First-principles data

## IrCuAl intermetallic [#74], on the lattice of CoCuAl
DFT (LDA) results
DOS within ~0.2 eV of EF: 0.681 states/eV per atom

## Ba6CaAu intermetallic [#139]
r2SCAN+rVV10 results
DOS within ~0.2 eV of EF: 1.210 states/eV per atom

## La4IrRh3Au2 intermetallic [#8]
r2SCAN+SOC results
DOS within ~0.2 eV of EF: 0.615 states/eV per atom

## barium platinum nickel oxide Ba2PtNiO6 [#225]
r2SCAN-L results
DOS within ~0.2 eV of EF: 0.503 states/eV per atom
spin polarization around the Fermi energy: -88.01 %
max. atomic spin moment ms: 1.671 μ_B

## Au2InGa2 intermetallic [#194], +2% uniaxial strain along [0001]
DFT-PBEsol results
DOS within ~0.2 eV of EF: 0.318 states/eV per atom
ΔE vs. the undeformed cell: 2.892 meV per atom
uniaxial stress (tension positive): 2.458 GPa

## TaMn2Ga intermetallic [#123], +2.4% biaxial strain in the (001) plane
rMS-RPBEl results
DOS within ~0.2 eV of EF: 0.539 states/eV per atom
Fermi velocity averaged over the Fermi surface: 2.464 10⁵ m/s
spin polarization around the Fermi energy: -93.47 %
max. atomic spin moment ms: 1.233 μ_B
ΔE vs. the undeformed cell: 5.652 meV per atom
mean in-plane stress (negative in compression): 3.733 GPa

## La2Ir3PdSi4 [P-4m2]
DFT-r2SCAN results
DOS within ~0.2 eV of EF: 0.584 states/eV per atom
Hill-averaged shear modulus GH: 46.94 GPa
E_Hill: 128.5 GPa
elastic modulus C11: 231.9 GPa
elastic modulus C12: 109.2 GPa
elastic modulus C13: 137.9 GPa

## CdScRhPt intermetallic [#216]
OFR2 results
DOS within ~0.2 eV of EF: 0.535 states/eV per atom
Fermi velocity averaged over the Fermi surface: 3.941 10⁵ m/s

## CeNi intermetallic [#63]
DFT-HSE06 results
DOS within ~0.2 eV of EF: 0.644 states/eV per atom
Fermi velocity averaged over the Fermi surface: 2.924 10⁵ m/s

## TiMoCu4Ag2 intermetallic [#115]
r2SCAN+rVV10 results
DOS within ~0.2 eV of EF: 0.682 states/eV per atom
spin polarization around the Fermi energy: -22.98 %
max. atomic spin moment ms: 2.125 μ_B

## vanadium dioxide(R)
DFT (LDA) results
DOS within ~0.2 eV of EF: 0.610 states/eV per atom
spin polarization around the Fermi energy: 62.94 %
max. atomic spin moment ms: 0.928 μ_B

## Hf3FeIr2 intermetallic [#123]
PBEsol+SOC results
remark: doubtful
DOS within ~0.2 eV of EF: 0.787 states/eV per atom

## CdPd2Ag intermetallic [#225]
DFT-PBEsol results
DOS within ~0.2 eV of EF: 0.247 states/eV per atom
Fermi velocity averaged over the Fermi surface: 8.339 10⁵ m/s

## ordered SrSn0.75Si0.25 [#25], on the lattice of Sr4Ga3Si
DFT (LDA) results
DOS within ~0.2 eV of EF: 0.454 states/eV per atom

## iridium oxide [#166]
DFT (LDA) results
DOS within ~0.2 eV of EF: 0.849 states/eV per atom
Fermi velocity averaged over the Fermi surface: 2.405 10⁵ m/s

## Mo4GeC2P [#187]
DFT-PBEsol results
DOS within ~0.2 eV of EF: 0.621 states/eV per atom

## MgTiAg4 intermetallic [#65]
MS-PBEl results
DOS within ~0.2 eV of EF: 0.426 states/eV per atom

## copper silicide Cu7Si2 [#164]
HSEsol results
DOS within ~0.2 eV of EF: 0.183 states/eV per atom

## ordered BeGe0.5Si0.5Bi2 [#82]
DFT-r2SCAN results
DOS within ~0.2 eV of EF: 0.024 states/eV per atom

## copper iron sulfide [#82]
DFT-PBEsol results
DOS within ~0.2 eV of EF: 0.328 states/eV per atom
max. atomic spin moment ms: 2.769 μ_B
measured: CuFeS2 (I-42d): ordered moment = 3.57 μB (for Fe, at 4.2 K, by neutron diffraction, on a powdered natural specimen)

## gold tantalum telluride Au3TaTe4 [#111], -1% biaxial strain in the (001) plane
DFT-r2SCAN results
DOS within ~0.2 eV of EF: 0.084 states/eV per atom
ΔE vs. the undeformed cell: 0.877 meV per atom
mean in-plane stress (negative in compression): -0.485 GPa

## magnesium copper tungsten nitride MgCu2WN4 [#121], +3% uniaxial strain along [100], other dimensions held
v2-sregTM results
DOS within ~0.2 eV of EF: 0.689 states/eV per atom

## NbW2Al6 intermetallic [#21], at 6 GPa
DFT-PBEsol results
DOS within ~0.2 eV of EF: 0.748 states/eV per atom

## Hf4PtPd intermetallic [#123], +1.5% biaxial strain in the (001) plane
DFT-r2SCAN results
DOS within ~0.2 eV of EF: 0.512 states/eV per atom
ΔE vs. the undeformed cell: 5.121 meV per atom
mean in-plane stress (negative in compression): 2.921 GPa